DFT results

ordered VTa0.5Nb0.5As2Br2, nanosheet by DFT (PBEsol) => formation energy from the elements -0.4 eV atom⁻¹
palladium monogermanide (P2_13) by revPBE (remark: doubtful: it includes the strain energy of another functional's geometry) => formation energy from the elements -0.3 eV atom⁻¹
RuCoSi2 (P2_1) by DFT-LDA (remark: doubtful: it includes the strain energy of another functional's geometry) => formation energy from the elements -0.7 eV atom⁻¹
rhodium triantimonide (Im-3) by r2SCAN meta-GGA => formation energy from the elements -0.4 eV atom⁻¹ [experiment: formation enthalpy -140 kJ/mol (give or take 0.022, by direct synthesis calorimetry)]
beta-GaSe (P63/mmc), sheet, 1 layer by PBE+rVV10L (remark: doubtful: it includes the strain energy of another functional's geometry) => formation energy from the elements -0.5 eV atom⁻¹
Ti4C3N (R-3m) by DFT (PBEsol) => formation energy from the elements -1.2 eV atom⁻¹
ordered AlP0.5As0.5 (Cm) by DFT (PBE) => formation energy from the elements -0.6 eV atom⁻¹
PdSe2 (Pa-3) by DFT (PBE) => formation energy from the elements -0.3 eV atom⁻¹
Sn3Ge9Si4 (P3m1) by DFT-LDA (remark: doubtful: it includes the strain energy of another functional's geometry) => formation energy from the elements 0.1 eV atom⁻¹
MgZn3O4 (Pm-3m) by DFT (PBE) => formation energy from the elements -1.7 eV atom⁻¹
ordered Hf0.5Zr0.5TaO4 (I-4) by DFT (PBE) (remark: doubtful: it includes the strain energy of another functional's geometry) => formation energy from the elements -2.9 eV atom⁻¹
molybdenum disulfide, nanosheet by PET-OMat-S (machine-learned potential) => formation energy from the elements -0.9 eV atom⁻¹
W2Ti2S5Te3 (Cm) by DFT-LDA (remark: doubtful: it includes the strain energy of another functional's geometry) => formation energy from the elements -0.8 eV atom⁻¹
ordered Ta1.5Nb1.5CN2 (Cm) by PET-OMat-S (machine-learned potential) => formation energy from the elements -0.8 eV atom⁻¹
Cs2K2Ag2SbBi (Pm) by r²SCAN+rVV10 (remark: doubtful: it includes the strain energy of another functional's geometry) => formation energy from the elements -0.4 eV atom⁻¹
Al2SeS (R3m) by PET-OMat-S (machine-learned potential) (remark: doubtful: it includes the strain energy of another functional's geometry) => formation energy from the elements -0.8 eV atom⁻¹
Sr3Ta2NbO9 (P-3m1) by r2SCAN meta-GGA => formation energy from the elements -3.1 eV atom⁻¹
AuAg3 (R-3m) by DFT (PBE) => formation energy from the elements 0.0 eV atom⁻¹
Ta2WMo2 (Cm) by RPBE (remark: doubtful: it includes the strain energy of another functional's geometry) => formation energy from the elements -0.1 eV atom⁻¹
CsK2GaCl6 (Fm-3m) by PET-OMat-S (machine-learned potential) => formation energy from the elements -1.7 eV atom⁻¹
ordered PbSe0.625S0.375, nanosheet by PET-OMAD-S (machine-learned potential) => formation energy from the elements -0.2 eV atom⁻¹
CoNi2Ge6 (Immm) by DFT-LDA (remark: doubtful: it includes the strain energy of another functional's geometry) => formation energy from the elements -0.2 eV atom⁻¹
FeBi2Se4 (R-3m), nanosheet, 1L nanosheet by DFT-LDA => formation energy from the elements -0.2 eV atom⁻¹
InAlS3 (R3c) by PET-OMat-S (machine-learned potential) => formation energy from the elements -0.7 eV atom⁻¹
PbSnSe2Te (R3m), nanosheet, 1L nanosheet by optB86b-vdW (remark: doubtful: it includes the strain energy of another functional's geometry) => formation energy from the elements -0.2 eV atom⁻¹
Y5Sc3In4N12 (I-4m2) by r²SCAN+rVV10 => formation energy from the elements -1.4 eV atom⁻¹
BiSb3Te6, nanosheet by DFT-LDA (remark: doubtful: it includes the strain energy of another functional's geometry) => formation energy from the elements -0.1 eV atom⁻¹
SrAgCuSi (R3m) by DFT (PBEsol) (remark: doubtful: it includes the strain energy of another functional's geometry) => formation energy from the elements -0.2 eV atom⁻¹
ordered Mg0.2Cd0.2Zn0.6Se (Imm2) by r2SCAN meta-GGA => formation energy from the elements -0.9 eV atom⁻¹
Ag5PS4 (Cmc2_1) by SevenNet-0 (machine-learned potential) => formation energy from the elements -0.1 eV atom⁻¹
In3AsSb2 (I-4m2) by DFT-LDA (remark: doubtful: it includes the strain energy of another functional's geometry) => formation energy from the elements -0.1 eV atom⁻¹
Ba2CuO3 (Immm) by r2SCAN meta-GGA (remark: doubtful: it includes the strain energy of another functional's geometry) => formation energy from the elements -2.2 eV atom⁻¹